## CuGa2Te4 [#42]
r2SCAN results
length of lattice vector a: 8.153 angstrom
lattice parameter b: 8.153 angstrom
c-axis lattice parameter: 12.39 angstrom
mass per unit volume: 5.753 g/cm3
⟨d_NN⟩: 2.592 angstrom

## CaEuFe4Si4 [#65], -2% biaxial strain in the (010) plane
PBEsol results
length of lattice vector a: 5.418 angstrom
lattice parameter b: 10.05 angstrom
c-axis lattice parameter: 5.415 angstrom
mass per unit volume: 5.942 g/cm3
⟨d_NN⟩: 2.408 angstrom
shortest Fe–neighbor distance in the first coordination shell: 2.259 angstrom

## A15 Cr3Ir, at 10 GPa
r2SCAN results
length of lattice vector a: 4.558 angstrom
mass per unit volume: 12.21 g/cm3
⟨d_NN⟩: 2.346 angstrom
shortest Ir–neighbor distance in the first coordination shell: 2.548 angstrom
distance from Ir to its farthest first-shell neighbor: 2.548 angstrom
volume change: -3.019 %
experimental value: Cr3Ir (Pm-3n) at ambient pressure: a = 4.681 Å (298 K, powder X-ray diffractometry)

## InCuAl2O4 [#187]
PBEsol results
length of lattice vector a: 2.880 angstrom
c-axis lattice parameter: 12.08 angstrom
mass per unit volume: 5.671 g/cm3
⟨d_NN⟩: 1.938 angstrom
shortest Al–neighbor distance in the first coordination shell: 1.919 angstrom
distance from Al to its farthest first-shell neighbor: 1.924 angstrom

## BaScAgSe3 [P21/m], -0.8% biaxial strain in the (001) plane
r2SCAN results
length of lattice vector a: 8.274 angstrom
lattice parameter b: 4.121 angstrom
c-axis lattice parameter: 9.548 angstrom
mass per unit volume: 5.636 g/cm3
⟨d_NN⟩: 2.761 angstrom
shortest Ba–neighbor distance in the first coordination shell: 3.238 angstrom

## Sr2IrPtGa4 [Amm2], -1.5% biaxial strain in the (001) plane
r2SCAN results
length of lattice vector a: 7.273 angstrom
lattice parameter b: 4.097 angstrom
c-axis lattice parameter: 11.41 angstrom
mass per unit volume: 8.219 g/cm3
⟨d_NN⟩: 2.684 angstrom
shortest Ir–neighbor distance in the first coordination shell: 2.534 angstrom

## NiPt3Si8 [#221]
r2SCAN results
length of lattice vector a: 5.679 angstrom
mass per unit volume: 7.875 g/cm3
⟨d_NN⟩: 2.404 angstrom
shortest Ni–neighbor distance in the first coordination shell: 2.375 angstrom
distance from Ni to its farthest first-shell neighbor: 2.375 angstrom

## Ge3Si6C5 [#160], at 2 GPa
r²SCAN+rVV10 results
length of lattice vector a: 2.915 angstrom
c-axis lattice parameter: 72.07 angstrom
mass per unit volume: 4.194 g/cm3
⟨d_NN⟩: 1.978 angstrom
shortest C–neighbor distance in the first coordination shell: 1.514 angstrom
distance from C to its farthest first-shell neighbor: 1.935 angstrom

## Cd2Be3Te5 [I-4m2]
HSE06 results
length of lattice vector a: 4.186 angstrom
c-axis lattice parameter: 30.90 angstrom
mass per unit volume: 5.460 g/cm3
⟨d_NN⟩: 2.543 angstrom

## Sn4SiCGe4 [#1], +1% biaxial strain in the (001) plane
r2SCAN results
length of lattice vector a: 5.843 angstrom
lattice parameter b: 7.059 angstrom
c-axis lattice parameter: 7.042 angstrom
mass per unit volume: 5.516 g/cm3
⟨d_NN⟩: 2.317 angstrom
shortest Ge–neighbor distance in the first coordination shell: 2.427 angstrom

## MnNi6Zn [#187], -3.6% uniaxial strain along [1-100]
r2SCAN results
length of lattice vector a: 4.925 angstrom
c-axis lattice parameter: 4.092 angstrom
mass per unit volume: 8.882 g/cm3
⟨d_NN⟩: 2.440 angstrom
shortest Ni–neighbor distance in the first coordination shell: 2.422 angstrom
distance from Ni to its farthest first-shell neighbor: 2.654 angstrom

## C4H9PO4S [Pc]
r²SCAN+D3(BJ) results
length of lattice vector a: 7.075 angstrom
lattice parameter b: 5.106 angstrom
c-axis lattice parameter: 13.03 angstrom
mass per unit volume: 1.515 g/cm3
⟨d_NN⟩: 1.246 angstrom
cell angle beta (conventional cell): 120.9 °

## A-type Y2O3
PBEsol results
length of lattice vector a: 3.637 angstrom
c-axis lattice parameter: 5.783 angstrom
mass per unit volume: 5.660 g/cm3
⟨d_NN⟩: 2.257 angstrom
experimental value: Y2O3 (bcc, Ia-3): density = 5.03 g/cm³

## MnAlGe [#107]
r2SCAN results
length of lattice vector a: 3.094 angstrom
c-axis lattice parameter: 7.991 angstrom
mass per unit volume: 6.708 g/cm3
⟨d_NN⟩: 2.515 angstrom
experimental value: MnAlGe (tetragonal, P4/nmm): density = 5.65 g/cm³

## BeZnSeTe [#25], -1% biaxial strain in the (010) plane
r2SCAN results
length of lattice vector a: 3.938 angstrom
lattice parameter b: 4.030 angstrom
c-axis lattice parameter: 5.629 angstrom
mass per unit volume: 5.223 g/cm3
⟨d_NN⟩: 2.373 angstrom
shortest Te–neighbor distance in the first coordination shell: 2.437 angstrom

## C4H4TlI3N2 [#2], +0.75% uniaxial strain along [010]
r²SCAN+D3(BJ) results
length of lattice vector a: 7.406 angstrom
lattice parameter b: 9.579 angstrom
c-axis lattice parameter: 9.614 angstrom
mass per unit volume: 3.791 g/cm3
⟨d_NN⟩: 1.571 angstrom
shortest N–neighbor distance in the first coordination shell: 1.330 angstrom